Mg₅Cd₂O₇ (R3m, no. 160) by mTASK → average electron effective mass 0.51 m_0
SnGeS₄ (I4̄, no. 82) by DFT-PBEsol → static dielectric constant κ 9.6
ZrHfSe₂Te₂ (P3̄m1, no. 164), -1% isotropic strain within the (0001) plane by rVV10 (remark: without LO-TO splitting) → highest phonon wavenumber at q = 0 (without LO–TO splitting) 218 cm⁻¹
SnNa₂GeBr₆ (R3, no. 146) by DFT-PBEsol (remark: without LO-TO splitting) → highest phonon wavenumber at q = 0 (without LO–TO splitting) 170 cm⁻¹
Nb5Pd (Cmmm) by DFT-HSE06 (remark: without LO-TO splitting) → highest phonon wavenumber at q = 0 (without LO–TO splitting) 239 cm⁻¹
Sn₂Pt₃Sr (P6/mmm, no. 191) by DFT-HSE06 → lowest zone-centre optic mode frequency (negative when imaginary) -43.58 cm⁻¹
CoVAs (P4/nmm, no. 129) by DFT-PBEsol → enthalpy of formation -0.29 eV per atom
Ru₂Ni₂Sr₂Si₃Ge (C2, no. 5), +1.5% isotropic strain within the (001) plane by HSE12s+SOC → calculated electronic band gap 0.00 eV
In3GaSe2S2 (R3m), at 4.5 GPa by HSE06+D3(BJ) → calculated electronic band gap 1.55 eV
K₃SbTe₃ (R3m, no. 160) by MS2 → volume per atom 39.4 A^3/atom [experimental value: K3SbTe3 (P213): volume = 40.09 Å³/atom (diffraction)]
SiH3Cl (Pmn21) by DFT (LDA) → lowest zone-centre optic mode frequency (negative when imaginary) 80.26 cm⁻¹
AuPdSrSi₂ (I4̄m2, no. 119) by DFT-HSE06 → single-crystal elastic constant C33 166.0 GPa, single-crystal elastic constant C44 55.74 GPa, Voigt-Reuss-Hill Poisson ratio ν_VRH 0.301, longitudinal wave velocity of the polycrystalline aggregate 4.533 km s⁻¹, transverse elastic wave velocity in the polycrystal 2.417 km s⁻¹, Debye temperature from elastic wave velocities 300.7 K
NbMoVS₆ (Cm, no. 8), -2% isotropic strain within the (001) plane by rVV10 → density of electronic states g(E) within roughly 0.2 eV on either side of the Fermi level 0.346 states/eV per atom, ΔE vs. the undeformed cell 10.62 meV per atom, mean in-plane stress σ_∥ (positive = tensile) -4.857 GPa
Al₄In₃P₇ (R3m, no. 160), ε_[11̄00] = +1.2%, uniaxial by DFT-PBEsol → calculated electronic band gap 1.17 eV
TiKF₂BrCl (I4/mmm, no. 139) by DFT (LDA) (remark: doubtful: it includes the strain energy of another functional's geometry) → enthalpy of formation -2.78 eV per atom
GaAs (P63/mmc) by HLE17 → density of electronic states g(E) within roughly 0.2 eV on either side of the Fermi level 0.445 states/eV per atom, mean Fermi speed 7.787 10⁵ m/s
Mg2SnSiN4 (I-42m), at 15 GPa by DFT-r2SCAN (remark: without LO-TO splitting) → highest phonon wavenumber at q = 0 (without LO–TO splitting) 869 cm⁻¹
Zn₂CdSTe₂ (I4̄m2, no. 119) by DFT-PBEsol → hole effective mass m_h* harmonically averaged over directions 0.185 m_0, G_VRH 20.64 GPa, VRH Young's modulus 54.84 GPa, single-crystal elastic constant C11 87.62 GPa, single-crystal elastic constant C12 28.31 GPa
ErRbTe₂ (R3̄m, no. 166), same cell size and shape as KErTe₂ by DFT-PBEsol → mean distance to the closest neighbouring atom 3.154 Å, mean bond length between the Rb site and its 6 nearest neighbours 3.504 Å
SrPb3S4 (R-3m), +1% uniaxial strain along [1-100] by DFT-PBEsol → lowest zone-centre optic mode frequency (negative when imaginary) 36.46 cm⁻¹
Sc6Se3Te2O (C2/m) by r²SCAN+D3(BJ) → enthalpy of formation -1.78 eV per atom
CdZn7Se2Te6 (Pmm2), +1.6% biaxial strain in the (010) plane by DFT-r2SCAN (remark: without LO-TO splitting) → highest phonon wavenumber at q = 0 (without LO–TO splitting) 202 cm⁻¹
AlGaSrS₄ (P4/nbm, no. 125) by Hartree-Fock → single-crystal elastic constant C33 121.8 GPa, single-crystal elastic constant C44 19.02 GPa, Voigt-Reuss-Hill Poisson ratio ν_VRH 0.242, longitudinal wave velocity of the polycrystalline aggregate 4.641 km s⁻¹, transverse elastic wave velocity in the polycrystal 2.706 km s⁻¹, Debye temperature from elastic wave velocities 300.4 K
SnAuW₄C₂ (P6̄m2, no. 187) by r²SCAN+SOC → volume per atom 14.4 A^3/atom